DFT results

## intermetallic Pd2Cu2Zn3Sn (space group Fmmm, No. 69)
PBEsol results
average volume per atom: 14.2 Å³/atom

## palladium mercury lead sulfide (Pd3HgPbS2) (space group R-3m, No. 166)
PBEsol results
electrical resistivity of a square nanowire 8 nm wide at 300 K: 76.7 μΩ cm

## Cs2PbGeBr6 (space group P21/m, No. 11)
HSE06 results
calculated bandgap: 3.77 eV

## yttrium tantalum boride (YTaB4) (space group Cmmm, No. 65)
r²SCAN results
magnetization M: 0.00 Bohr magnetons per atom

## KSn2SbTe4 (space group C2/m)
r²SCAN+rVV10 results
remark: without LO-TO splitting
highest optical phonon frequency at Γ: 146 cm^-1

## Hf3TiN2Cl4 (space group Pm, No. 6)
r²SCAN+rVV10, for the best-conducting or the mean polarisation results
lowest plasmon energy (best-conducting or mean polarization): 22.36 eV

## YRuOsSb (space group P4/nmm)
r²SCAN+rVV10 results
heat of formation: -0.21 eV per atom

## yttrium magnesium telluride (Y2MgTe2) (space group P4/nmm, No. 129)
PBEsol results
magnetization M: 0.00 Bohr magnetons per atom

## NaThGeH (space group P-6m2, No. 187)
r²SCAN results
heat of formation: -0.34 eV per atom

## MgZn5O6 (space group Cm)
r²SCAN results
magnetization M: 0.00 Bohr magnetons per atom

## yttrium copper sulfide (YCuS2) (space group P212121, No. 19)
r²SCAN results
average volume per atom: 20.0 Å³/atom
experiment: YCuS2 (Pnma): volume 21.06 Å³/atom (diffraction)

## intermetallic Lu2Ni2Pb (space group Cmmm, No. 65)
r²SCAN+rVV10 results
average volume per atom: 19.3 Å³/atom

## Ge9N8Se2S4 (space group Pma2, No. 28)
r²SCAN with independent particles and HSE06's gap results
absorption coefficient at 589 nm: 0.00 per μm

## cadmium gold selenide (CdAu2Se4) (space group P-4, No. 81)
HSE06 results
calculated E_g^dir: 1.74 eV

## K2Na(SCN)3 (space group R3c)
r²SCAN results
magnetization M: 0.00 Bohr magnetons per atom

## CsSbO2 (space group Pbcm, No. 57)
r²SCAN+rVV10 results
ρ_calc: 5.03 g/cm³
ΔE vs. competing phases: 19 meV/atom
E_coh: 3.98 eV per atom

## MoSI (space group F-43m)
r²SCAN results
high-frequency relative permittivity: 8.51
min ω_opt(Γ): 87 cm^-1
highest phonon frequency at Γ with the non-analytical term correction: 451 cm^-1
reciprocal effective permittivity for polarons (1/ε∞ − 1/ε0): 0.0047

## potassium tin iodide (K2SnI4) (space group C2/m, No. 12), gap: HSE06, wavelength: 589, thickness: 500
an independent-particle absorption spectrum (r²SCAN, shifted to HSE06's gap) results
calculated optical absorption edge minus bandgap: 0.01 eV
refractive index at 589 nm: 2.06
birefringence Δn at 589 nm: 0.108

## K2MoO3F2 (space group Pna21, No. 33)
r²SCAN results
maximum longitudinal piezoelectric stress coefficient: 0.94 C/m2
maximum longitudinal piezoelectric coefficient d_33: 15.5 pC/N
maximum longitudinal piezoelectric voltage coefficient: 178.0 mV m/N
maximum shear piezoelectric coefficient: 19.7 pC/N
hydrostatic piezoelectric coefficient d_h: 10.3 pC/N
max. k_t²: 14.6 %

## zinc tungsten nitride (ZnWN2) (space group P63mc, No. 186)
HSE06 results
calculated E_g^dir: 1.90 eV
ρ_calc: 10.97 g/cm³
ΔE vs. competing phases: 4 meV/atom

## yttrium iridium germanide (YIrGe) (space group Pnma, No. 62)
r²SCAN results
magnetization M: 0.00 Bohr magnetons per atom

## thallium strontium erbium telluride (TlSr3Er3Te8) (space group R-3m, No. 166), temperature: 300
Boltzmann equation in PET-OMat, on a structure that the potential relaxed and DFT didn't results
mean LTC at 300 K (phonon Boltzmann equation, machine-learned force field): 1.40 W m-1 K-1
largest principal value of the lattice thermal conductivity tensor at 300 K (machine learning interatomic potential, phonon BTE): 1.63 W m-1 K-1
lowest directional lattice thermal conductivity at 300 K from the Boltzmann transport equation with a machine-learning interatomic potential: 1.29 W m-1 K-1
lattice thermal conductivity anisotropy ratio κ_max/κ_min at 300 K (BTE, machine-learned potential): 1.27
average lattice thermal conductivity without isotope scattering at 300 K from the Boltzmann transport equation with a machine-learned interatomic potential: 1.41 W m-1 K-1
average phonon broadening relative to mode frequency at 300 K from the BTE with a machine-learning force field: 1.9 %

## Ca2Si (space group Fm-3m)
r²SCAN results
average volume per atom: 30.6 Å³/atom

## Na2GeO3 (space group Ama2, No. 40)
r²SCAN+rVV10 results
ρ_calc: 2.75 g/cm³
E_coh: 4.30 eV per atom
experiment: Na2GeO3 (phase not stated): density 3.31 g/cm³ (monoclinic)